Compound; Space group; Case; Functional; Remark; Result; measured
orthorhombic TiSiO4; Cmmm, #65; -; DFT (PBEsol); -; lowest ω_opt(Γ) (< 0 if imaginary) 81.50 cm⁻¹; -
orthorhombic MnFeSn; Pnma, #62; under biaxial strain of -3.6% in the (001) plane, other dimensions fixed; DFT (PBEsol); -; "mean density of states in a window of roughly ±0.4 eV centred on E_F 0.805 states/eV per atom; spin polarization near the Fermi level -30.75 %; largest on-site spin moment 2.542 Bohr magnetons; average in-plane stress (σ_xx + σ_yy)/2 (tensile > 0) -14.04 GPa"; -
monoclinic SnAu2SbBi2; Cm, #8; under 3 GPa; DFT (PBEsol); -; "longest center-to-vertex distance in the Sn coordination polyhedron 3.422 angstrom; volumetric change -3.815 %"; -
Ti2CoCu; P4/mmm; on the lattice of Ti2CoAu; DFT-LDA; -; "mean density of states in a window of roughly ±0.2 eV centred on E_F 1.515 states/eV per atom; mean Fermi speed 1.888 10⁵ m/s; spin polarization near the Fermi level 6.77 %; largest on-site spin moment 0.410 Bohr magnetons"; -
orthorhombic Ti2SiGe; Pmmm, #47; -; DFT (PBEsol); without LO-TO splitting; top zone-centre optical mode 369 cm⁻¹; -
CaBi2HfO6; R3; -; TASK; -; electron effective mass 0.89 m0; -
HfMn2Ni9; I4/mmm; I4/mmm order with 67% unlike pairs; PET-OMat-S (machine-learned potential); -; "S-wave velocity of the polycrystalline material 2.997 km s⁻¹; Debye temperature from elastic wave velocities 437.1 K"; -
tetragonal CoPt5Zn4; P4/mmm, #123; ε_biax = -0.5% in the (001) plane; r2SCAN meta-GGA; -; "mean density of states in a window of roughly ±0.2 eV centred on E_F 0.323 states/eV per atom; spin polarization near the Fermi level -27.71 %; largest on-site spin moment 2.235 Bohr magnetons; ΔE vs. the undeformed cell 0.594 meV/atom; average in-plane stress (σ_xx + σ_yy)/2 (tensile > 0) -1.309 GPa"; -
rhombohedral Ba2CuB2O6; R-3m, #166; -; SOGGA; -; atomic volume 12.0 Å³ per atom; Ba2CuB2O6 (Pnma): volume = 14.30 Å³/atom (diffraction)
monoclinic YWN3; P21/m, #11; -; DFT (PBEsol); -; bulk modulus K 95 GPa; -
tetragonal LaFeO3; P4/mbm, #127; -; HISS; -; largest on-site spin moment 4.237 Bohr magnetons; LaFeO3 (orthorhombic perovskite, Pnma): ordered moment = 4.6 μB (for Fe)
monoclinic CaTiGeO5; C2/c, #15; -; HSE06 hybrid DFT; -; atomic volume 12.1 Å³ per atom; -
tetragonal Ag3CuS2; I41/a, #88; under biaxial strain of +1.6% in the (001) plane, other dimensions fixed; HSE06 hybrid DFT; -; computed energy band gap 2.00 eV; Ag3CuS2 (I41/amd): optical gap = 1.05 eV (at room temperature, by diffuse reflectance, on a powder)
CaCo3CuB; P6/mmm; -0.75% biaxial strain in the (0001) plane; PET-OMat-S (machine-learned potential); -; atomic volume 12.6 Å³ per atom; -
cubic Co7Sn; Fm-3m, #225; uniaxial [110] strain of +2.4%; DFT-LDA; -; "mean density of states in a window of roughly ±0.2 eV centred on E_F 1.386 states/eV per atom; spin polarization near the Fermi level -52.65 %; largest on-site spin moment 1.549 Bohr magnetons; magnetocrystalline anisotropy energy E_MCA (positive favors an easy axis) -0.002 meV/atom; magneto-crystalline anisotropy energy (MAE) per volume (positive values favour an easy axis) -0.036 MJ/m³; orbital magnetic moment μ_L of the most magnetic species 0.075 Bohr magnetons"; -
rhombohedral Ta4MoS10; R3m, #160; -; r²SCAN+rVV10; -; "mass density 6.568 g/cm3; ⟨d_NN⟩ 2.456 angstrom; length of lattice vector a 3.296 angstrom; length of lattice vector c 91.93 angstrom; ⟨d⟩ from the S site to its 3 NNs 2.456 angstrom"; -